Calculated properties

GGA-PBE predicts that cubic niobium nitride has a volume of 10.8 Å³ per atom. As measured, NbN (Fm-3m) has a volume of 10.50 Å³/atom (diffraction).
PET-OMAD-S+D3(BJ) (machine-learned potential) predicts that Ba3NAs in Pm-3m has a volume of 29.4 Å³ per atom.
SevenNet-0 (machine-learned potential) gives NaLiAl2Si4O12 in C2 a volume of 10.3 Å³ per atom.
SevenNet-l3i5+D3(BJ) (machine-learned potential) gives GaAlAs2 (gallium aluminum arsenide) in P3m1 a volume of 22.9 Å³ per atom.
MACE-MPA-0+D3(BJ) (machine-learned potential) gives HfPtS2Se2 in Pm a volume of 21.6 Å³ per atom.
GGA-PBEsol predicts that intermetallic TcNi in P4/mmm has a volume of 12.1 Å³ per atom.
GGA-PBEsol gives BST50 in R3m a volume of 12.3 Å³ per atom.
SevenNet-0 (machine-learned potential) predicts that Pb3S2Se in P-3m1 has a volume of 28.1 Å³ per atom.
GGA-PBE gives Al3Sb2P in I-4m2 a volume of 26.8 Å³ per atom.
PET-OMat-S (machine-learned potential) gives 6H-ZnS in P63mc a volume of 20.2 Å³ per atom. Measurements on ZnS (10-layer polytype, P63mc) find a volume of 19.76 Å³/atom (diffraction).
GGA-PBEsol gives YScTa2O8 (yttrium scandium tantalum oxide) in P2 a volume of 12.1 Å³ per atom.
PBE+D3(BJ) predicts that InGa3SeS3 in P3m1 has a volume of 23.5 Å³ per atom.
Stillinger-Weber (force field) predicts that CdHgSeTe in R3m has a volume of 30.9 Å³ per atom.
MACE-MPA-0+D3(BJ) (machine-learned potential) gives 2H-tin disulfide a volume of 22.2 Å³ per atom.
GGA-PBE gives Pb2SSe in P3m1 a volume of 35.0 Å³ per atom.
PET-MAD-S 1.6+D3(BJ) (machine-learned potential) gives hafnium titanate in Pmn21 a volume of 11.4 Å³ per atom.